crystal  symmetry  case  functional  remark  result  experimental value
CaRuAs  No. 129  -  rVV10  -  ΔHf -0.6 eV per atom  -
FeCoSn  P3m1  -  SOGGA11  doubtful: it includes the strain energy of another functional's geometry  ΔHf 0.0 eV per atom  -
Mg2RuH6  Fm-3m  +2% uniaxial strain along [111], other dimensions held  HSE06 hybrid DFT  -  mean nearest-neighbour distance 1.816 Å; minimum first-shell coordination distance d_min of Ru 1.671 Å; distance from ruthenium to the furthest atom in its first coordination sphere 1.671 Å  -
Co3Ru3Al5Ge  No. 35  -  PBEsol+DMFT  -  calculated band gap Eg 0.0 eV  -
HfTiAs  No. 189  constrained to the HfTiP lattice  r2SCAN meta-GGA  -  mean nearest-neighbour distance 2.586 Å; average of the 9 shortest interatomic distances from the As site 2.648 Å  -
NaGaSTe  Ima2  at 4.5 GPa  HSE06 hybrid DFT  -  calculated smallest direct gap 2.039 eV; reciprocal of the direction-averaged inverse hole effective mass 0.652 m_e  -
HfSiO4  I41/amd  +1% uniaxial strain along [001], other dimensions held  AM05  -  calculated band gap Eg 5.3 eV  unstrained HfSiO4 (amorphous): band gap 6.0 eV
BaPd2O4  P21/m  -  MACE-MPA-0 (machine-learned potential)  -  V/N 15 Å³/atom  -
YScN2  No. 5  (010)-plane biaxial strain: -2%  r2SCAN meta-GGA  -  length of lattice vector a 5.663 Å; b 10.11 Å; c-axis length 5.659 Å; calculated density 5.287 g/cm³; mean nearest-neighbour distance 2.275 Å; minimum first-shell coordination distance d_min of Y 2.310 Å  -
CrAl12  No. 204  -  SevenNet-l3i5 (machine-learned potential)  -  ΔHf -0.1 eV per atom  -
BaSrHf2O6  P4/mmm  -  r2SCAN meta-GGA  -  calculated density 7.965 g/cm³; mean nearest-neighbour distance 2.229 Å; length of lattice vector a 4.134 Å; c-axis length 8.268 Å; average of the 4 shortest interatomic distances from the Sr site 2.886 Å  -
Ba2SnGeO6  P4/mmm  +1.2% biaxial strain in the (001) plane  GGA-PBEsol  -  D(E) averaged from about 0.2 eV below to about 0.2 eV above EF 0.153 states/eV per atom; strain energy Es 3.330 meV/atom; mean in-plane normal stress in the tension-positive convention 3.533 GPa  -
Hf2Zr2C3O  R-3m  at 15 GPa  HSE06 hybrid DFT  -  D(E) averaged from about 0.2 eV below to about 0.2 eV above EF 0.221 states/eV per atom; isotropic shear modulus μ (Hill approximation) 197.1 GPa; Hill-averaged Young's modulus 482.8 GPa; single-crystal elastic constant C11 563.2 GPa; single-crystal elastic constant C12 145.8 GPa; single-crystal elastic constant C13 179.8 GPa  -
CN2OSe2  P212121  -  rev-vdW-DF2  -  calculated band gap Eg 1.0 eV  -
Mg3Y3Au2Cu  No. 189  (11-20)-plane biaxial strain: -2.4%  PET-OMat-S (machine-learned potential)  -  strain energy Es 6.755 meV/atom; mean in-plane normal stress in the tension-positive convention -2.048 GPa  -
BaCd2P2  P-3m1  +3% biaxial strain in the (11-20) plane  HSE06@PBE  -  calculated band gap Eg 1.1 eV  unstrained BaCd2P2 (P-3m1): band gap 1.46 eV (powder, photoluminescence)